DFT results

Within r2SCAN, LaIr₂GaSi in P4/nmm is found to have a V/N of 18.1 Å3/atom. Within r2SCAN+U, Sr₂PuCl₈ in C2/m is found to have a V/N of 29.8 Å3/atom. ScHf₃Rh₁₂ in P4/mmm was studied in r2SCAN, where its V/N equals 15.0 Å3/atom. Ca4TiTa3N8 in R-3m was studied in r2SCAN, where its V/N equals 11.9 Å3/atom. MgIr₂Si in Cmcm was studied in r2SCAN, where its V/N equals 14.3 Å3/atom. CsPuSF₂ in Cmcm was studied in r2SCAN, where its V/N equals 24.7 Å3/atom. Within r2SCAN+rVV10, La3BiN in P-1 is found to have a V/N of 27.4 Å3/atom. PrNi₂Si₂ in I4/mmm was studied in r2SCAN, where its V/N equals 15.8 Å3/atom. Experimentally, it has a volume of 15.77 Å³/atom (diffraction). RbTlPu₂Cl₈ in P2/m was studied in r2SCAN+rVV10, where its V/N equals 33.1 Å3/atom. Within r2SCAN, K₂CdPu₃O₁₂ in P2/c is found to have a V/N of 16.1 Å3/atom. Within r2SCAN, YPd₅As₂ in Immm is found to have a V/N of 17.3 Å3/atom. CsLiBeCl₄ in P2₁/m was studied in r2SCAN+rVV10, where its V/N equals 24.2 Å3/atom. Within r2SCAN+rVV10, Tl₂BiInCl₆ in R3 is found to have a V/N of 30.6 Å3/atom. PrTeI in Pmmn was studied in r2SCAN+rVV10, where its V/N equals 38.2 Å3/atom. VFePt2 in Pmmn was studied in r2SCAN, where its V/N equals 14.1 Å3/atom. sodium trifluorocuprate in P2₁/c was studied in r2SCAN+U, where its V/N equals 11.6 Å3/atom.